{"formula": "CuAl2-type Cr₂B", "xc": "r2SCAN", "DOS near EF (about ±0.2 eV) [states/eV per atom]": 0.754}
{"formula": "CdI2-type PtSe₂", "case": "+2.4% biaxial (0001) strain at constant perpendicular cell length", "xc": "PBE+D3(BJ)", "remark": "without LO-TO splitting", "highest Γ-point phonon frequency [1/cm]": 209}
{"formula": "TaNbRu5Rh", "sg": "Pmm2", "xc": "AM05", "DOS near EF (about ±0.2 eV) [states/eV per atom]": 1.040}
{"formula": "hexagonal HfZr", "sg": "P6̄m2, #187", "case": "(0001)-plane biaxial strain: +2%", "xc": "PBEsol", "DOS near EF (about ±0.2 eV) [states/eV per atom]": 0.886, "mean carrier speed at the Fermi energy [10⁵ m/s]": 3.200, "direction-averaged in-plane stress σip (positive for tension) [GPa]": 3.474}
{"formula": "hexagonal NbMnB", "sg": "P6̄2m, #189", "xc": "PBE", "V/N [A^3/atom]": 11.1}
{"formula": "Sr2NbTiO6", "sg": "I4/m", "xc": "MACE-MPA-0 (machine-learned potential)", "wavenumber of the lowest-lying optical phonon at the Brillouin zone centre (negative if imaginary) [1/cm]": -28.28}
{"formula": "trigonal ScInN₂", "sg": "P3m1, #156", "xc": "HSE06", "theoretical band gap [eV]": 2.51}
{"formula": "Y2PdInPb4", "sg": "P4/mmm", "xc": "PBEsol", "DOS near EF (about ±0.2 eV) [states/eV per atom]": 0.505}
{"formula": "MnGe3SSe3", "sg": "Pm", "xc": "PBEsol", "largest single-site spin moment (m_max) [Bohr magnetons]": 4.251}
{"formula": "trigonal V₂Sn₂S₇Se", "sg": "P3m1, #156", "xc": "PBE+D3(BJ)", "net magnetic moment μ [μ_B/atom]": 0.18}
{"formula": "trigonal PdNi₂", "sg": "P3̄m1, #164", "xc": "WC", "remark": "doubtful: the cell isn't fully relaxed", "V/N [A^3/atom]": 12.1}
{"formula": "monoclinic Al₃PAsSb", "sg": "Cm, #8", "case": "(001)-plane biaxial strain: +3%", "xc": "PBEsol", "remark": "doubtful", "static εr": 12.6}
{"formula": "rhombohedral NiAl", "sg": "R3̄m, #166", "case": "-1.6% [11̄00] uniaxial strain", "xc": "MEAM (force field)", "strain energy per atom [meV per atom]": 1.120, "uniaxial stress (tension positive) [GPa]": -1.813}
{"formula": "tetragonal ScGaP₂O₈", "sg": "P4̄, #81", "case": "(001)-plane biaxial strain: -2%", "xc": "HSEsol", "theoretical lowest direct bandgap [eV]": 6.842}
{"formula": "trigonal SnSi₅C₆", "sg": "P3m1, #156", "xc": "PBEsol", "V/N [A^3/atom]": 11.3}
{"formula": "monoclinic InGa₃N₄", "sg": "Pm, #6", "experimental value": "In0.25Ga0.75N (alloy, wurtzite, P63mc): band gap 2.71 eV (film, spectroscopic ellipsometry)", "xc": "r2SCAN+D3(BJ)-ATM", "theoretical band gap [eV]": 1.39}
{"formula": "monoclinic PbGe₃S₄", "sg": "Cm, #8", "xc": "PBE", "harmonic mean of the directional hole effective masses [m_e]": 0.357}
{"formula": "rhombohedral Al₂PAs", "sg": "R3m, #160", "case": "-0.5% [11̄00] uniaxial strain", "xc": "PBEsol", "static εr": 11.0}
{"formula": "B3 AlSb", "case": "-0.8% [110] uniaxial strain", "experimental value": "unstrained AlSb (F-43m): highest zone-centre phonon 319 cm⁻¹ (infrared reststrahlen reflectivity)", "xc": "r2SCAN", "remark": "without LO-TO splitting", "highest Γ-point phonon frequency [1/cm]": 316}
{"formula": "CrPSe₄", "case": "two-dimensional (2D) nanosheet, in-plane strain: +3%, biaxial", "xc": "HSE06", "theoretical band gap [eV]": 1.24}
{"formula": "orthorhombic BaPbHfZrO₆", "sg": "Pmmm, #47", "case": "uniaxial [010] strain of +2%, laterally clamped", "xc": "PBEsol", "strain energy per atom [meV per atom]": 5.005, "uniaxial stress (tension positive) [GPa]": 5.482}
{"formula": "hexagonal Co₄NiGe", "sg": "P6̄m2, #187", "xc": "LAK", "theoretical band gap [eV]": 0.00}
{"formula": "monoclinic Cd₁₀SSe₈Te", "sg": "Cm, #8", "xc": "PET-MAD-S 1.6 (machine-learned potential)", "ΔHf [eV atom⁻¹]": -0.74}
{"formula": "rhombohedral PbCdSe₂", "sg": "R3m, #160", "xc": "PBE", "harmonic mean of the directional hole effective masses [m_e]": 0.633}